First-principles data

With r2SCAN, we obtain for K2NaLa2V3O12 [C2/c] a volume of 15.8 Å³ per atom. With r2SCAN, we obtain for hexagonal Al4SiC4 a volume of 11.2 Å³ per atom. In experiments on it, the volume is 11.20 Å³/atom (298 K, diffraction). Calculations on K8Hg2In5VTe16 [P-42m] with r2SCAN+rVV10 yield an energy of formation of -0.78 eV per atom. With r2SCAN, we obtain for neutral V_{Lu} in monoclinic Li10Lu10O19 [P21/m, no. 11] a change of the net moment by a vacancy of 1 μB. Calculations on tetragonal K4Na4Tl3InAl4F24 [P-42m, no. 111] with G₀W₀@r2SCAN yield a calculated band gap by G0W0 of 7.83 eV. With r2SCAN, we obtain for orthorhombic Ba4Nb12O19 [Cmmm, no. 65] a net moment of 0.00 μB per atom. Calculations on orthorhombic PtSnTe(010) [Pca21, no. 29] with r2SCAN yield a work function of 5.00 eV. Calculations on neutral V_{C} in monoclinic Ta5NbC6 [C2/m, no. 12] with r2SCAN yield a change of the net moment by a vacancy of 0.00 μB. With r2SCAN, we obtain for trigonal Hf4Mo4Re3Cu [P3m1, no. 156] an energy of formation of -0.22 eV per atom. Calculations on orthorhombic Rb2BeZnAs2 [Pccm, no. 49] with HSE06+D3 yield a volume of 22.6 Å³ per atom. With r2SCAN+rVV10, we obtain for orthorhombic ZnBeSe2 [Pna21, no. 33] a shear modulus of 41 GPa and a Young's modulus of 103 GPa. With r2SCAN, we obtain for the (001) face of orthorhombic zirconium digermanide (ZrGe2) [Cmcm, no. 63] a work function of 4.25 eV. Calculations on tetragonal YMn2Si2(103) [I4/mmm, no. 139] with r2SCAN yield an adsorption energy of whole NH3 in r2SCAN of -0.96 eV. With r2SCAN+rVV10, we obtain for monoclinic Ca3Sc8In3S16(20-1) [C2/m, no. 12] a surface energy of 0.63 J/m². With r2SCAN+rVV10, we obtain for monoclinic CsSc16Te20 [C2/m, no. 12] a volume of 28.4 Å³ per atom. Calculations on orthorhombic Y2Ti3O7S2 [Cmc21, no. 36] with HSE06 yield a net moment of 0.00 μB per atom.